crystal & symmetry & system & method & remark & result & lab value \\
\hline
fluorite-type cobalt disilicide & Fm-3m & - & DFT (LDA) & - & volume 12 Å³ per atom & volume = 12.87 Å³/atom (diffraction) \\
CsFI5RbSn & Imm2 & - & DFT-PBEsol & - & volume 41 Å³ per atom & - \\
scheelite SrWO4 & I41/a & -3% biaxial strain in the (001) plane & DFT-r2SCAN & - & hole mass (harmonic mean over directions) 2.289 m_e; energy relative to the unstrained cell 14.37 meV/atom; mean in-plane stress, positive in tension -5.225 GPa & - \\
Sn3SiO8 & P2/m & - & DFT-r2SCAN & - & electron effective mass 0.25 electron masses & - \\
CdS2SeTeZn3 & Cm & (001) plane strained biaxially by +1% & DFT (LDA) & - & calculated smallest direct gap 0.291 eV & - \\
PbHfO3 & P4mm & - & DFT-r2SCAN & - & density 10.08 g/cm³; mean distance to the nearest neighbour 2.137 Å; lattice constant a 4.119 Å; mean distance from the Hf site to its 5 nearest neighbours 2.059 Å & - \\
AsNa3Se3 & P213 & (001) plane strained biaxially by +1.2% & DFT-PBEsol & - & density 3.650 g/cm³; mean distance to the nearest neighbour 2.655 Å; shortest distance from Se to its first shell of neighbours 2.419 Å; longest distance from Se to its first shell of neighbours 2.420 Å; strain normal to the (001) plane -0.948 % & - \\
HfSe6VZr & - & atomically thin sheet, biaxially strained in plane by +2% & DFT-PBE & doubtful & work function 5.6 eV & - \\
MoReS4 & P-6m2 & - & rVV10 & - & volume 18 Å³ per atom & - \\
Au4In3Sn & Pmm2 & uniaxially strained by -2.4% along [001] & CHGNet 0.3.0 (machine-learned potential) & doubtful: it relaxed to a cell whose proportions differ from the given one's by over 8% & energy relative to the unstrained cell 0.177 meV/atom; uniaxial stress, positive in tension -0.023 GPa & - \\
rock-salt BaSe & Fm-3m & - & DFT-r2SCAN & - & volume 37 Å³ per atom & volume = 35.94 Å³/atom (diffraction) \\
NiPSe3 & R3 & -0.75% biaxial strain in the (0001) plane & DFT (LDA) & - & magnetic moment 0.0 μB per atom & - \\
HgI2-type zinc dichloride & - & - & r2SCAN+D3(BJ) & doubtful: it includes the strain energy of another functional's geometry & energy relative to the Pna21 structure -3.44 meV/atom & - \\
D03 Fe3Ga & Fm-3m & - & DFT-PBEsol & - & density of states within about 0.2 eV of the Fermi level 0.813 states/eV per atom; mean Fermi velocity 2.582 10⁵ m/s; spin polarisation near the Fermi level -41.72 %; largest spin moment on one atom 2.366 μB & ordered moment = 1.7 μB (for Fe) \\
Co3Ni5Si8 & Pm & +2% strain along the [001] axis, no transverse cell relaxation & LAK & - & calculated band gap 0.0 eV & - \\
Ti2GaP3 & P-6m2 & - & DFT (LDA) & - & density 4.685 g/cm³; mean distance to the nearest neighbour 2.458 Å; lattice constant a 3.431 Å; lattice constant c 8.984 Å; mean distance from the Ti site to its 8 nearest neighbours 2.601 Å & - \\
CdCuO2 & R3m & uniaxially strained by +0.5% along [0001] & optB86b-vdW & - & volume 14 Å³ per atom & - \\
HfPtSi2 & Pmc21 & (010) biaxial strain, ε_∥ = -3.6%, ε_⊥ = 0 & DFT (LDA) & doubtful: it relaxed to a cell whose proportions differ from the given one's by over 8% & calculated band gap 0.0 eV & - \\
Ge2HfSi & Pm & - & r2SCAN+SOC & doubtful: it includes the strain energy of another functional's geometry & formation energy 0.1 eV per atom & - \\
C3Si5 & P-43m & (001) plane strained biaxially by +3% & Tersoff (force field) & - & energy relative to the unstrained cell 23.34 meV/atom; mean in-plane stress, positive in tension 9.068 GPa & - \\
AgBaF6Fe & P-31c & - & DFT-r2SCAN & - & largest spin moment on one atom 4.290 μB & - \\
Mg2SiO4 & P-3m1 & +2% uniaxial strain along [0001] & DFT (LDA) & - & calculated band gap 4.7 eV & unstrained Mg2SiO4 (forsterite, Pnma): optical gap = 7.5 eV (single crystal, onset of absorption, possibly excitonic, band gap may be higher, optical transmission) \\
BLiSe4Si & I-4 & - & SevenNet-l3i5 (machine-learned potential) & - & bulk modulus 30 GPa & - \\
BaO6Ru2Sr & Imm2 & - & SevenNet-0 (machine-learned potential) & - & bulk modulus 143 GPa & - \\
Sr2ScTaO6 & C2/c & - & DFT-PBEsol & doubtful & hole mass (harmonic mean over directions) 1.982 m_e & - \\
IrCo3Si4 & R3 & -1% biaxial strain in the (0001) plane & GFN1-xTB (tight binding) & - & volume 12 Å³ per atom & - \\
HfO8Ti3 & Cm & at 10 GPa & DFT-PBE & - & volume 12 Å³ per atom & - \\
gallium(II) selenide & - & atomically thin sheet, biaxially strained in plane by +1% & DFT-r2SCAN & - & ionization energy 6.0 eV & - \\
BaCdAsF & P4/nmm & - & DFT-PBEsol & - & calculated band gap 0.9 eV & - \\
TiMoCo4 & F-43m & - & MACE-MPA-0 (machine-learned potential) & - & longitudinal speed of sound in a polycrystal 5.471 km/s; transverse speed of sound in a polycrystal 2.677 km/s; elastic Debye temperature 388.3 K & - \\
BiSSbTe2 & R3m & - & MACE-MPA-0+D3(BJ) (machine-learned potential) & without LO-TO splitting & highest zone-center phonon 221 cm⁻¹ & - \\
TiPd2Ir & Fm-3m & - & PET-OMAD-S (machine-learned potential) & - & formation energy -0.2 eV per atom & - \\